Calculated properties

When Pt5Au (P4/mmm) is calculated with PET-OMat-S (machine-learned potential), the lowest optical-branch frequency at the BZ center (negative for an imaginary mode) is 40.61 cm⁻¹.

We ran PET-OMAD-S (machine-learned potential) on Be3CdZn3Se7 (R3m) and found that its heat of formation is -0.7 eV atom⁻¹.

We ran r²SCAN+D4 on ordered In0.75Ga0.25P (Pmm2) and found that its V/N is 24 Å³ per atom.

When MgScPtAg (F-43m) is calculated with DFT (PBEsol), the bulk elastic modulus is 113 GPa.

We ran HSE06 hybrid DFT on KCl (P63/mmc) and found that its calculated bandgap is 6.0 eV. Experiment gives KCl (Fm-3m) a band gap of 8.69 eV (ambient conditions).

We ran DFT (PBEsol) on CaRhGa (P4/nmm) and found that its theoretical density is 5.717 g/cc, its average distance from each atom to its closest neighbor is 2.660 Å, its cell length a is 4.277 Å, its lattice parameter c is 6.754 Å and its mean Ca-site bond distance (CN = 9) is 3.097 Å.

We ran HSE12 on MgPdGa (P-6m2) and found that its calculated bandgap is 0.0 eV.

We ran HSE06 hybrid DFT on Ni3AgN (Pm-3m) (-1.5% biaxial strain in the (001) plane) and found that its calculated bandgap is 0.0 eV.

When ZrGaInAl (Pmmm) is calculated with PET-MAD-S 1.6 (machine-learned potential) (remark: doubtful: it relaxed to a cell whose proportions differ from the given one's by over 8%), the heat of formation is -0.4 eV atom⁻¹.

When HfTiCN (I41md) is calculated with PET-MAD-S 1.6 (machine-learned potential), the C44 is 140.0 GPa, the Poisson's ratio (Voigt–Reuss–Hill average) is 0.205, the polycrystalline P-wave velocity is 6.904 km/s, the transverse acoustic velocity vT in polycrystalline form is 4.206 km/s and the elastic Debye temperature θD is 621.4 K. Experiment gives HfTiCN (alloy, Fm-3m) a Poisson's ratio of 0.21 (sound velocity).

When TlScF6 (R-3) (at 15 GPa) is calculated with HSE06 hybrid DFT, the cell length a is 4.794 Å, the lattice parameter c is 14.40 Å, the theoretical density is 6.313 g/cc, the average distance from each atom to its closest neighbor is 1.989 Å, the shortest Sc nearest-neighbour distance is 1.972 Å and the maximum first-shell bond length around scandium is 1.972 Å.

We ran DFT (PBEsol) on BaAu3Si (I4mm) and found that its DOS near EF (about ±0.2 eV) is 0.400 states/eV per atom, its free-carrier plasma energy averaged over all directions is 4.080 eV, its unscreened plasma energy in the basal plane is 4.034 eV, its c-axis unscreened plasma energy is 4.169 eV, its mean ρ0 × λ over crystal directions is 18.17 10⁻¹⁶ Ω m² and its basal-plane ρλ is 17.97 10⁻¹⁶ Ω m².

We ran WC on W3Cr5 (P4/mmm) and found that its DOS near EF (about ±0.2 eV) is 0.627 states/eV per atom.

When SnFe3Ge2 (P6/mmm) (-1.5% uniaxial strain along [11-20]) is calculated with SevenNet-l3i5 (machine-learned potential), the V/N is 15 Å³ per atom.

We ran r2SCAN meta-GGA on MgCN2 (R-3m) (-3% uniaxial strain along [11-20]) and found that its calculated bandgap is 4.0 eV.

When WIrCu (P4/nmm) is calculated with DFT-LDA, the V/N is 13 Å³ per atom.

We ran r2SCAN meta-GGA on RbKCaSnO4 (P2/m) (-1.5% biaxial strain in the (001) plane) and found that its V/N is 15 Å³ per atom.

We ran r2SCAN meta-GGA on Ru5Ge (P2/m) and found that its lowest optical-branch frequency at the BZ center (negative for an imaginary mode) is 52.18 cm⁻¹.

We ran HSE06 hybrid DFT on Rb2CdZrO4 (I-4) (on the lattice of K2CdZrO4) (remark: doubtful: it relaxed to a cell whose proportions differ from the given one's by over 8%) and found that its calculated min. direct gap is 4.641 eV.

When Cu3VS3Se (R3m) (+0.75% uniaxial strain along [11-20]) is calculated with r2SCAN meta-GGA, the calculated min. direct gap is 1.466 eV.

We ran SG4 on BaZnSi (P-6m2) and found that its DOS near EF (about ±0.2 eV) is 0.543 states/eV per atom and its mean magnitude of the group velocity on the Fermi surface is 2.202 10⁵ m/s.

We ran MACE-MPA-0 (machine-learned potential) on SrMgZn2Al2 (P-3m1) and found that its lowest optical-branch frequency at the BZ center (negative for an imaginary mode) is 73.58 cm⁻¹.

We ran MACE-MPA-0+D3(BJ) (machine-learned potential) on CsRb3Au2Bi2 (Pm) and found that its bulk elastic modulus is 17 GPa.

We ran DFT (PBEsol) on Cr6PdPtN2 (Fm-3m) (+6.75% shear strain between [001] and [110]) (remark: doubtful) and found that its lowest optical-branch frequency at the BZ center (negative for an imaginary mode) is 66.49 cm⁻¹.

When BeLiAgGeS4 (I-4) is calculated with DFT-LDA, the average electron effective mass is 0.43 m_0.

When Sr2IrH5 (I4mm) is calculated with r2SCAN meta-GGA, the hole conductivity effective mass (directional harmonic mean) is 1.094 m_0.

When CuGa3As2Se2 (P-4m2) is calculated with r2SCAN meta-GGA, the V/N is 22 Å³ per atom.

When YGeNO2 (Imma) is calculated with MACE-MPA-0 (machine-learned potential) (remark: without LO-TO splitting), the highest optical phonon frequency at Γ is 721 cm⁻¹.

We ran DFT (PBEsol) on Be2C3 (Pnnm) and found that its V/N is 8 Å³ per atom.

We ran r2SCAN meta-GGA on CsSrH2F (P4/mmm) (at 0.5 GPa) and found that its lowest optical-branch frequency at the BZ center (negative for an imaginary mode) is 48.57 cm⁻¹, its mean electronic dielectric constant ε∞ is 2.766, its mean long-wavelength refractive index is 1.663 and its Δn (ne − no) is -0.010.

We ran r2SCAN meta-GGA on VRuP (F-43m) (on the lattice of VRuAs) and found that its lowest optical-branch frequency at the BZ center (negative for an imaginary mode) is 218.6 cm⁻¹, its mean electronic dielectric constant ε∞ is 24.91, its mean long-wavelength refractive index is 4.992 and its Δn (ne − no) is 0.000.

When Rb2LiRhBr6 (P-3m1) (+3% uniaxial strain along [11-20]) is calculated with r2SCAN meta-GGA, the calculated bandgap is 1.8 eV.